Within DFT (r2SCAN), tetragonal Cs₂N₃I [P4/mbm] is found to have a mean atomic volume of 31 Å³/atom.
Within vdW-DF3-opt2, orthorhombic B₄NP₂As [Pmm2] (at 2 GPa) is found to have a mean atomic volume of 14 Å³/atom.
cubic Nb₆WSi [Pm3̄] was studied in SevenNet-0 (machine-learned potential), where its mean atomic volume equals 18 Å³/atom.
rhombohedral In₄BNP₄ [R3m] (-3.6% uniaxial strain along [0001]) was studied in DFT (PBEsol), where its mean atomic volume equals 20 Å³/atom.
BaPdF5 [Immm] was studied in DFT (r2SCAN), where its mean atomic volume equals 19 Å³/atom.
Within MACE-MPA-0 (machine-learned potential), monoclinic CoNi₂Ag₃Al₆ [Pm] is found to have a mean atomic volume of 14 Å³/atom.
Within MACE-MPA-0 (machine-learned potential), hexagonal W₃Co₂Al₃ [P6̄2m] (-2.4% biaxial strain in the (11-20) plane) is found to have a mean atomic volume of 14 Å³/atom.
In experiments on C6H10N2O4 (Ibam) at ambient pressure, the volume is 8.17 Å³/atom (293 K, diffraction). Within MACE-MPA-0+D3(BJ) (machine-learned potential), C6H10N2O4 [Ibam] (at 8 GPa) is found to have a mean atomic volume of 7 Å³/atom.
Within DFT (LDA), tetragonal Fr₂AsOF₅ [I4mm] (-0.8% uniaxial strain along [110]) is found to have a mean atomic volume of 20 Å³/atom.
Within PET-OMat-S (machine-learned potential), tetragonal MnCo₃Ni₁₂ [P4/mmm] is found to have a mean atomic volume of 11 Å³/atom.
Within DFT (r2SCAN), MnCu5As [P4/mmm] (at 20 GPa) is found to have a mean atomic volume of 12 Å³/atom.
monoclinic HfW₃C₂N₂ [C2/m] was studied in DFT (r2SCAN), where its mean atomic volume equals 11 Å³/atom.
Ba2Ru3O8 [C2/m] (-3.6% biaxial strain in the (001) plane) was studied in DFT (r2SCAN), where its mean atomic volume equals 14 Å³/atom.
Within GFN1-xTB (tight binding), trigonal Ga₂Al₄P₅As [P3m1] is found to have a mean atomic volume of 22 Å³/atom.
Measurements on Bi2Ge3O9 (P63/m) find a volume of 14.86 Å³/atom (diffraction). hexagonal Bi₂Ge₃O₉ [P6₃/m] was studied in DFT (r2SCAN), where its mean atomic volume equals 15 Å³/atom.
Within DFT (r2SCAN), tetragonal MgCdPbHgSe₄ [I4̄] (at 4.5 GPa) is found to have a mean atomic volume of 28 Å³/atom.
cubic Pb₂ScBiO₆ [Fm3̄m] was studied in hybrid DFT (HSE06), where its mean atomic volume equals 14 Å³/atom.
tetragonal CsLi₂Br₃ [P4̄m2] was studied in hybrid DFT (HSE06), where its mean atomic volume equals 30 Å³/atom.
trigonal Cd₃Hg₃SSe₅ [P3m1] was studied in Stillinger-Weber (force field), where its mean atomic volume equals 27 Å³/atom.
Within PET-OMat-S (machine-learned potential), tetragonal LuNiC₂ [P4/nmm] is found to have a mean atomic volume of 11 Å³/atom.
Within DFT (r2SCAN), HfTi3Si2 [Fmm2] is found to have a mean atomic volume of 16 Å³/atom.
As measured, unstrained MnB2 (P6/mmm) has a volume of 7.92 Å³/atom (diffraction). hexagonal MnB₂ (manganese diboride) [P6/mmm] (-1.2% uniaxial strain along [0001]) was studied in DFT (PBEsol), where its mean atomic volume equals 7 Å³/atom.
Within DFT (PBEsol), triclinic ordered RuPSe₀.₅S₀.₅ [P1̄] (P-1 order with 64% unlike pairs) is found to have a mean atomic volume of 15 Å³/atom.
tetragonal Pr₂Zr₂O₅S₂ [I4/mmm] (-1.5% biaxial strain in the (001) plane) was studied in DFT (PBEsol), where its mean atomic volume equals 17 Å³/atom.